First-principles data

DFT-PBEsol predicts that Na3Sb (trisodium antimonide) (Immm) has a compression modulus of 23 GPa.
DFT-PBEsol gives Hf1 O6 Sr2 Ti1 (I4/m) a ΔHf of -3.39 eV per atom.
DFT-PBEsol gives AlSb (aluminium antimonide) (F-43m) an average volume per atom of 29.2 Å³/atom. Experiment gives it a volume of 28.86 Å³/atom (diffraction).
hybrid DFT (HSE06) predicts that a slab cut parallel to the (100) plane of TiO2 (titania) (about 9 Å thick) has a valence band maximum below the vacuum level of 8.72 eV.
DFT (r2SCAN) predicts that the (110) facet of Li2SiO3 (dilithium metasilicate) (Cmc21) (14.0 Å film) has a calculated direct band gap of 5.044 eV.
PBE+D3(BJ) gives As1 B1 Ga1 N1 (P-6m2) (remark: doubtful) a static dielectric constant κ of 16.2.
DFT-PBE gives Hf1 N2 W1 (P-6m2) a cell parameter a of 2.947 Å, a lattice parameter c of 5.898 Å, a ρ_calc of 14.61 g/cm^3, an avg. NN distance rNN of 2.211 Å and a shortest interatomic distance of 2.168 Å.
DFT (LDA) predicts that a two-dimensional structure of Janus PtSSe (P3m1) (1 layer) (remark: doubtful) has an electron affinity of 5.10 eV.
rev-vdW-DF2 gives the (110) facet of Pd1 Sn1 Th1 (F-43m) (14.2 Å film) (remark: doubtful: the gap is so narrow that the bands may be crossed or inverted) a calculated direct band gap of 0.086 eV.
DFT (r2SCAN) predicts that the (0001) facet of low quartz (silicon dioxide) (7.3 Å film) has an electron affinity of 4.62 eV. Experimentally, SiO2 (amorphous) has an electron affinity of 0.9 eV (300 K, approximate).
PET-OMat-S (machine-learned potential) gives the (110) facet of Ni1 Si1 V1 (F-43m) (3.8 Å film) a surface energy σ of 2.05 J/m².
DFT (LDA) predicts that B substituting for C in rhombohedral graphite (C) (R-3m) (12.5% B) has a calculated largest Eg near the Fermi energy of 0.660 eV and a calculated energy separation between the highest filled and lowest empty states of 0.000 eV. As measured, undoped C (phase not stated) has a band gap of 5.3 eV.
PBE+U gives CdTiO3 (cadmium titanium oxide) (R3c) a calculated band-gap energy of 2.28 eV. Experiment gives CdTiO3 (Pnma) a band gap of 2.8 eV (powder, diffuse reflectance).
DFT (LDA) gives a Pt_Te^× center in PtTe2 (platinum ditelluride) (P-3m1) (27-atom cell, Pt-rich) (remark: doubtful: it includes the strain energy of another functional's geometry) a formation energy of 0.86 eV.
DFT (r2SCAN) gives Mg5Zn2O7 (C2/m) an average volume per atom of 9.4 Å³/atom.
PBE+D3(BJ) predicts that an In_Mo center (site 1 of 2) in Mo2 Re1 S8 W1 (Pmm2) (1 in 4) (remark: doubtful) has a DOS near EF (about ±0.4 eV) of 0.189 states/eV per atom.
hybrid DFT (HSE06) gives a Va_Ge^× center in a sheet of GeSe2 (germanium(IV) selenide) (36-atom cell) an electron affinity of 4.40 eV.
DFT (LDA) predicts that GeSSe (P3m1) has an average volume per atom of 20.0 Å³/atom.
SevenNet-l3i5 (machine-learned potential) gives CoNiAs2 (P-3m1) an average volume per atom of 14.1 Å³/atom.
r2SCAN+rVV10 predicts that a Va_N^× center (site 1 of 4) in Al1 In1 N4 Sc2 (Pmm2) (32-atom cell, from the pure elements) (remark: doubtful: it includes the strain energy of another functional's geometry) has a formation energy of 3.21 eV.
r2SCAN+rVV10 gives a two-dimensional structure of S4 Sn1 Ti1 (Cm) (1 layer) (remark: doubtful: it includes the strain energy of another functional's geometry) a ΔHf of -0.95 eV per atom.
DFT-PBEsol gives Ga substituting for Cr in LaCrO3 (R-3c) (1 in 8) a total spin magnetic moment of the cell of 3 Bohr magnetons and a largest local spin magnetic moment μ_spin of 2.578 Bohr magnetons.
DFT-PBE predicts that Ge1 Mg3 N6 Si2 (P31m) has a max. Γ phonon freq. (computed cell) of 997.3 cm^-1 and a formation energy referenced to the P3m1 phases of MgGeN2 and MgSiN2 of -8.674 meV atom⁻¹.
DFT-PBEsol gives the (11-20) facet of In2 P1 Sb1 (R3m) (6.6 Å film) a valence band maximum below the vacuum level of 4.87 eV.
DFT (LDA) predicts that the (100) facet of tetragonal rutile vanadium(IV) oxide (4.5 Å film) has a DOS near EF (about ±0.2 eV) of 0.406 states/eV per atom, a spin polarization near EF of 85.20 % and a largest local spin magnetic moment μ_spin of 0.982 Bohr magnetons.
hybrid DFT (HSE06) gives a two-dimensional structure of InTe (indium(II) telluride) a valence band maximum below the vacuum level of 5.83 eV.
DFT (r2SCAN) predicts that the (100) facet of Ge1 Si1 W1 (I4mm) (4.9 Å film) has an electron work function of 4.89 eV.
DFT-PBEsol predicts that a Co_Ni center (site 1 of 2) in Ge1 Ni2 Si1 (P21/m) (6.25% Co) has a DOS near EF (about ±0.4 eV) of 0.300 states/eV per atom.
PBE+D3(BJ) predicts that W2Se3Te (P21/m) has a cell parameter a of 5.758 Å, a b-axis lattice constant of 3.330 Å, a lattice parameter c of 13.13 Å, a ρ_calc of 9.661 g/cm^3, an avg. NN distance rNN of 2.565 Å and a β (conventional cell) of 90.74 degrees.
DFT (r2SCAN) gives an In_i^× center in In1 O7 Sc1 Si2 (C2) (33-atom cell) a total spin magnetic moment of the cell of 1 Bohr magnetons and a largest local spin magnetic moment μ_spin of 0.075 Bohr magnetons.
DFT-PBEsol predicts that the (010) facet of C1 N2 Zr3 (Immm) (4.6 Å film) has an electron work function of 2.46 eV.
r2SCAN+D3(BJ) predicts that Ca2 O6 Ti1 Zr1 (I4/m) (remark: doubtful) has a conduction-band effective mass of 1.02 m_e.